[GGA-PBEsol] ZrSnSeS3, two-dimensional crystal (remark: doubtful): WF = 5.96 eV
[GGA-PBEsol] B20 NiSi in P213, (001) facet, 4.5 Å film (remark: doubtful: it includes the strain energy of another functional's geometry): surface energy σ = 1.44 J m-2
[PBEsol+D3(BJ)] LuOF in R-3m, (0001) facet, 12.4 Å film: valence band maximum below the vacuum level = 6.49 eV
[DFT-LDA] LiGaAsI in R3m, (11-20) facet, 12.4 Å film (remark: doubtful: it includes the strain energy of another functional's geometry): surface energy σ = 0.48 J m-2
[GGA-PBEsol] CdTe, film, in (110) orientation,, about 12 Å thick, with S for the outermost Te: valence band maximum below the vacuum level = 5.45 eV
[PBE+D3(BJ)] SrCa2F6 in Immm, (110) facet, 13.0 Å film (remark: doubtful: it includes the strain energy of another functional's geometry): surface energy σ = 0.52 J m-2
[revPBE] Rh3Si2 in P-3m1, (0001) facet, 5.0 Å film: DOS within ~0.2 eV of EF = 0.554 states/eV per atom
[GGA-PBE] Cd5STe4 in R3m: ΔEf = -0.46 eV per atom
[PET-MAD-S 1.6 (machine-learned potential)] PdAuSn6Bi2 in P2: lowest zone-centre optic mode frequency (negative when imaginary) = 32.49 cm-1
[PET-OMAD-S (machine-learned potential)] Pt2GeSi in P21/m: lowest zone-centre optic mode frequency (negative when imaginary) = 32.16 cm-1
[MACE-MPA-0 (machine-learned potential)] high-temperature clinoenstatite (MgSiO3): atomic volume = 11.2 Å3/atom [experimental value: MgSiO3 (Pbca): volume 10.41 Å³/atom (diffraction)]
[GGA-PBEsol] BaSrCl4 in P4/mmm, (101) facet, 12.3 Å film: valence band maximum below the vacuum level = 7.12 eV
[r²SCAN] GeSi4C in P3m1, neutral Si-on-Ge antisite defect, 24-atom cell, from the pure elements: E_form = -0.15 eV
[EAM (force field)] Cu in Fm-3m: atomic volume = 11.8 Å3/atom [experimental value: volume 11.58 Å³/atom (diffraction)]
[PBE+D3(BJ)] Sb2Se2Te in R3m, sheet, 3 layers (remark: doubtful): conduction band minimum below the vacuum level = 4.23 eV
[GGA-PBE] Nb6AlSiC4 in P-6m2, neutral Nb vacancy defect (site 1 of 3), 48-atom cell: DOS within ~0.4 eV of EF = 0.386 states/eV per atom